DFT results

crystal; space group; experimental value; method; E_f [eV/atom]
triclinic Rb₂AuBr₂Cl₂; P-1; -; r2SCAN+rVV10; -1.35
trigonal KLiBe₂As₂; P-3m1; -; DFT (r2SCAN); -0.55
trigonal CsKHg₂SbAs; P3m1; -; r2SCAN+rVV10; -0.45
monoclinic Rb₂Mn₃O₄; C2/c; -; r2SCAN+U; -1.79
Cs2Sc2NpS6; C2/m; -; r2SCAN+rVV10; -2.00
V2MoRh; P4/mmm; -; DFT (r2SCAN); -0.26
Hf4IrAg; P4/mmm; -; DFT (r2SCAN); -0.41
tetragonal CaMnFeSi₂; I-4m2; -; DFT (r2SCAN); -0.39
trigonal SrCa₂Sc₆O₁₂; P-3; -; DFT (r2SCAN); -3.65
CrRh4Zn3; Pmmm; -; DFT (r2SCAN); -0.37
orthorhombic NbRhB₃; Cmcm; -; DFT (r2SCAN); -0.64
tetragonal SrRh₂SnAs; P4/nmm; -; DFT (r2SCAN); -0.77
Ca2TiWO6; P-1; -; r2SCAN+U; -3.01
tetragonal Zr₄RhGa; I422; -; DFT (r2SCAN); -0.55
Sc2Zr3C4; C2/m; -; DFT (r2SCAN); -0.84
triclinic CsRbFeI₄; P-1; -; r2SCAN+U+rVV10; -1.21
tetragonal YMnCuGe₂; I-4m2; -; DFT (r2SCAN); -0.55
rock-salt TbN; -; formation enthalpy = -350 kJ/mol (powder, 298 K, oxide melt solution calorimetry); DFT (r2SCAN); -1.94
orthorhombic NiPd₅Pt₆; Immm; -; DFT (r2SCAN); -0.05
tetragonal Nb₂MoCo; P4/mmm; -; DFT (r2SCAN); -0.10
Ba4SiP4; P42/nmc; -; r2SCAN+rVV10; -1.18
tetragonal Sc₃Ru₂Ag; P4/mmm; -; DFT (r2SCAN); -0.56
orthorhombic Zr₆PdC₄; Cmcm; -; DFT (r2SCAN); -0.91
orthorhombic Ca₄CrN₄; Pnma; -; DFT (r2SCAN); -1.05